crystal & symmetry & case & method & remark & result & experiment \\
\hline
CrSe7F48 & R-3 & (02-21) surface, no spin & r2SCAN+rVV10 & - & specific surface energy 0.1 J m⁻² & - \\
orthorhombic Pb₇Cu₈Ho₈Sr & Fmm2 & - & r²SCAN & - & density ρ 10.30 g/cm3; formation energy with respect to competing phases 231 meV per atom; electronic DOS g(E_F) 0.43 per eV per atom & - \\
orthorhombic Al₄SiC₄ (001) & Pnma & - & r²SCAN & - & specific surface energy 1.9 J m⁻² & - \\
orthorhombic Al₅Ir₃La₂ & Ibam & - & r²SCAN & - & volume per atom 19 Å^3/atom & - \\
cubic V₃Zr₃C (111) & Fd3̄m & - & r²SCAN & - & specific surface energy 1.8 J m⁻² & - \\
monoclinic magnesium iodate (010) & P2₁ & - & r²SCAN & - & specific surface energy 0.6 J m⁻² & - \\
orthorhombic ZnRhSc (130) & Cmcm & - & BEEF-vdW, on RPBE's structures & - & H adsorption energy (BEEF-vdW) -0.42 eV; E_ads of CO (BEEF-vdW) -1.45 eV; BEEF-vdW adsorption energy difference E_ads(H) − E_ads(CO) 1.04 eV & - \\
Chevrel-phase Mo₃Te₄ & - & - & r2SCAN+rVV10 & - & volume per atom 26 Å^3/atom & volume = 24.94 Å³/atom (293 K, diffraction) \\
tetragonal InKSe₂ & I4/mcm & - & r2SCAN+rVV10 & - & density ρ 4.65 g/cm3; formation energy with respect to competing phases -85 meV per atom; cohesive energy of the solid 3.35 eV per atom & - \\
Li3TaO4 & P2/c & (100) surface & r2SCAN+rVV10 & about 0.5 eV more on a face of like energy & electron affinity (semilocal DFT) 0.88 eV; semilocal ionization energy 5.97 eV & - \\
monoclinic W₂GdRbO₈ & C2/c & - & r2SCAN+U+rVV10 & the magnetic order is undecided & maximum magnetic moment on an individual atom 6.87 μ_B; μ_0M_s 0.00 T; energy of the lowest non-ferromagnetic order relative to the ferromagnetic state 0.0 meV per magnetic atom & - \\
triclinic ZrBa₄N₄ & P1̄ & - & HSE & - & calculated E_g^dir 1.90 eV & - \\
orthorhombic Ti₄N (201) & Cmmm & - & PET-MAD, on structures that it relaxed and DFT didn't & on (201), nearest to Ti & H₂O dissociation barrier from the adsorbed state, with energies and relaxed structures from a machine-learned interatomic potential 0.06 eV; transition-state energy E_TS for dissociative adsorption of H₂O (ML force field for both relaxation and energies) -0.86 eV & - \\
orthorhombic sodium metatantalate & Pnma & - & r²SCAN & - & formation enthalpy -2.9 eV per atom & formation enthalpy = -1378 kJ/mol, or -2.856 eV/atom (orthorhombic perovskite, powder, 298 K, oxide melt solution calorimetry with thermochemical cycle) \\
orthorhombic Zr₂HfO (113) & Pnna & - & r2SCAN+rVV10 & - & specific surface energy 2.1 J m⁻² & - \\
orthorhombic Zn₃Pd₂Ba₃ & Cmcm & - & GGA-PBEsol & - & density ρ 6.50 g/cm3; formation energy with respect to competing phases 18 meV per atom; electronic DOS g(E_F) 0.55 per eV per atom & - \\
tetragonal Sn₂Cu₂Ca (102) & P4/nmm & - & r²SCAN & - & E_vac − E_F 4.1 eV & - \\
BaCe2O4 & Pnma & - & r2SCAN+rVV10 & - & modulus of rigidity 46 GPa; Young's modulus E 118 GPa & - \\
orthorhombic BeHg₂Te₃ (100) & Cmc2₁ & - & r2SCAN+rVV10 & - & electron affinity (semilocal DFT) 4.27 eV; semilocal ionization energy 5.07 eV & - \\
KCuSn3 & I4mm & (103) surface & r²SCAN & - & specific surface energy 0.5 J m⁻² & - \\
triclinic SnRb₄O₄ & P1̄ & start: r²SCAN & G0W0@r2SCAN & - & min. E_g^dir (G0W0, r2SCAN start) 4.78 eV; lowest direct bandgap relative to the fundamental bandgap (one-shot GW from r2SCAN) 0.08 eV & - \\
monoclinic Cu₃Ni₃U₆Sb₈ & C2 & - & r²SCAN & - & calculated bandgap energy 0.0 eV & - \\
orthorhombic CrInMgO₄ & Imma & - & r²SCAN & - & bulk modulus K 163 GPa & - \\
cubic RuMo₃ (211) & Pm3̄n & - & RPBE & - & *OH adsorption energy ΔE from RPBE -0.98 eV & - \\